First-principles data

Crystal; Symmetry; System; Functional; Remark; top zone-centre optical mode [cm⁻¹]; experiment
Cd₄SnTe₅; Immm; -; PBEsol; without LO-TO splitting; 129; -
LaRu₂P₂; I4/mmm; -; PBEsol; without LO-TO splitting; 388; -
Cu₂AlBS₄; I-4; -; r²SCAN; without LO-TO splitting; 604; -
CdTe; R3m; -; r²SCAN; without LO-TO splitting; 158; CdTe (F-43m): highest zone-centre phonon = 141 cm⁻¹ (Raman scattering)
ilmenite-type LN; R-3; -; PBEsol; without LO-TO splitting; 774; highest zone-centre phonon = 738 cm⁻¹ (powder, Raman scattering)
anti-ThCr2Si2-type La₂BiO₂; -; -; r²SCAN; without LO-TO splitting; 431; -
CaHOF; R3m; (0001) plane strained biaxially by +1.6%, remaining dimensions unchanged; HSE06; without LO-TO splitting; 3733; -
NaLiSc₂Te₄; I-4; fixed NaLiGa₂Te₄ cell; r²SCAN; without LO-TO splitting; 332; -
sodium ozonide; P2₁; -; r²SCAN; without LO-TO splitting; 1083; -
Ti₂RhPdGa₂; P-6m2; -; PET-OMAD-S (machine-learned potential); without LO-TO splitting; 296; -
PbCdSn2Sb4; I-4; +1.6% biaxial strain in the (001) plane; PBEsol; without LO-TO splitting; 167; -
Hg₂InAlI₄; P1; biaxially strained by +1.5% in the (001) plane; PBEsol; without LO-TO splitting; 332; -
MgYAuGa; F-43m; -; WC; without LO-TO splitting; 214; -
Nb₅Mo₃; P4/mmm; -; MACE-MPA-0 (machine-learned potential); without LO-TO splitting; 238; -
Mg4CuSi; I422; -; PBEsol; without LO-TO splitting; 301; -
cesium iodate; R3m; fixed RbIO₃ cell; r²SCAN; without LO-TO splitting; 760; -
BaHfSb₂; R-3m; -; HSE06; without LO-TO splitting; 146; -
BaScCuTe3; Cmcm; -; PBEsol; without LO-TO splitting; 215; -
TaWS₃Se; P3m1; -; r²SCAN+D3(BJ); without LO-TO splitting; 421; -
Mg₂PbGeSb₄; I-4; -; r²SCAN; without LO-TO splitting; 266; -
RbAg₃Te₂; P-3m1; -; MACE-MPA-0 (machine-learned potential); "doubtful: it relaxed to a cell whose proportions differ from the given one's by over 8%; without LO-TO splitting"; 223; -
KRb2TlCl6; R-3; -; PET-OMat-S (machine-learned potential); without LO-TO splitting; 236; -
LiSrP; P4/nmm; -; PET-OMat-S (machine-learned potential); without LO-TO splitting; 409; -
FrNaHgS₂; I-4m2; -; PET-MAD-S 1.6+D3(BJ) (machine-learned potential); without LO-TO splitting; 274; -
Ni₄SeTe₃; R3m; -; PET-OMat-S (machine-learned potential); without LO-TO splitting; 258; -
Be₂Br₃I; Cm; -; rVV10; without LO-TO splitting; 543; -
Ir₆Zn₃ZrAl₂; Immm; biaxially strained by -1.5% in the (100) plane; PET-OMat-S (machine-learned potential); without LO-TO splitting; 342; -
CsO₄Br; F-43m; fixed CsO₄Cl cell; r²SCAN; "doubtful: two programs disagree under PBEsol; without LO-TO splitting"; 875; -
Zr2SnAsTe2; P-4m2; -; r²SCAN+D3(BJ); without LO-TO splitting; 218; -
Ba₂ScRuO₆; Fm-3m; -; PBEsol; "not the ground state; without LO-TO splitting"; 754; -
trifluorosilane; Cmc2₁; under an applied pressure of 6 GPa; r²SCAN+D3(BJ); without LO-TO splitting; 2463; -
zinc-blende magnesium selenide; F-43m; biaxially strained by +0.75% in the (111) plane; HSE06; without LO-TO splitting; 269; -